r2SCAN+rVV10 gives AgNiTe [P4/nmm, no. 129] a volume of 18.3 Å³/atom.
r2SCAN+D3(BJ) gives Bi4Br3ClSe4 [Cm, no. 8] a volume of 31.3 Å³/atom.
hybrid DFT (HSE06) predicts that B3P2Sb [P3m1, no. 156] (-1% biaxial strain in the (0001) plane) has a volume of 13.3 Å³/atom.
DFT (r2SCAN) predicts that Al5Ni [C2/m, no. 12] has a volume of 14.5 Å³/atom.
hybrid DFT (HSE06) gives Mg2Sc6BO [Fm-3m] a volume of 19.7 Å³/atom.
DFT-LDA predicts that BaGe2PdSi [I4mm, no. 107] (+2% biaxial strain in the (100) plane) has a volume of 20.5 Å³/atom.
MS1 gives RuGa2 [Fddd] a volume of 13.9 Å³/atom.
DFT-LDA predicts that C4Ge3Si [P-43m, no. 215] has a volume of 11.3 Å³/atom.
DFT (r2SCAN) predicts that HSY [P6_3/mmc, no. 194] (+1% biaxial strain in the (11-20) plane) has a volume of 15.4 Å³/atom.
HISS predicts that CsCl2 [C2/m] has a volume of 42.9 Å³/atom.
r2SCAN+rVV10 gives PbSeSnTe [Pmc2_1, no. 26] a volume of 30.4 Å³/atom.
MS-PBEl gives MoNb2Ti [Cmm2, no. 35] a volume of 17.0 Å³/atom.
hybrid DFT (HSE06) predicts that P2TaV [Pmc2_1, no. 26] has a volume of 14.5 Å³/atom.
HSEsol gives Ge3Pt2Si3Sr2 [C2, no. 5] a volume of 19.0 Å³/atom.
r2SCAN+D3(BJ)-ATM+SOC gives B1 HfN (+1% biaxial strain in the (111) plane) a volume of 11.6 Å³/atom. Experimentally, unstrained HfN (Fm-3m) has a volume of 11.53 Å³/atom (diffraction).
DFT (r2SCAN) gives Ca2LiNaPSb [Pm, no. 6] a volume of 27.8 Å³/atom.
DFT (PBEsol) predicts that Co2PdPt [P4mm, no. 99] has a volume of 12.8 Å³/atom.
DFT (r2SCAN) predicts that Al3Ni2Ti [P4/mmm, no. 123] has a volume of 13.1 Å³/atom.
rVV10 predicts that tetradymite-type Bi2SeTe2 [R-3m, no. 166] has a volume of 34.0 Å³/atom.
optPBE-vdW predicts that CTi6Zn2 [P4/mmm, no. 123] has a volume of 15.4 Å³/atom.
PET-MAD-S 1.6 (machine-learned potential) predicts that Cu2CdGeS2Se2 [Fmm2] has a volume of 21.4 Å³/atom.
PET-OMat-S (machine-learned potential) gives β-Bi2O11Ti4 (-2% biaxial strain in the (001) plane) a volume of 12.3 Å³/atom. Experiment gives unstrained Bi2O11Ti4 (C2/m) a volume of 12.24 Å³/atom (diffraction).
SevenNet-l3i5 (machine-learned potential) predicts that Fe4Ga3Ge [P4/mmm, no. 123] has a volume of 12.2 Å³/atom.
hybrid DFT (HSE06) gives In4BAs4Sb [R3m] a volume of 26.4 Å³/atom.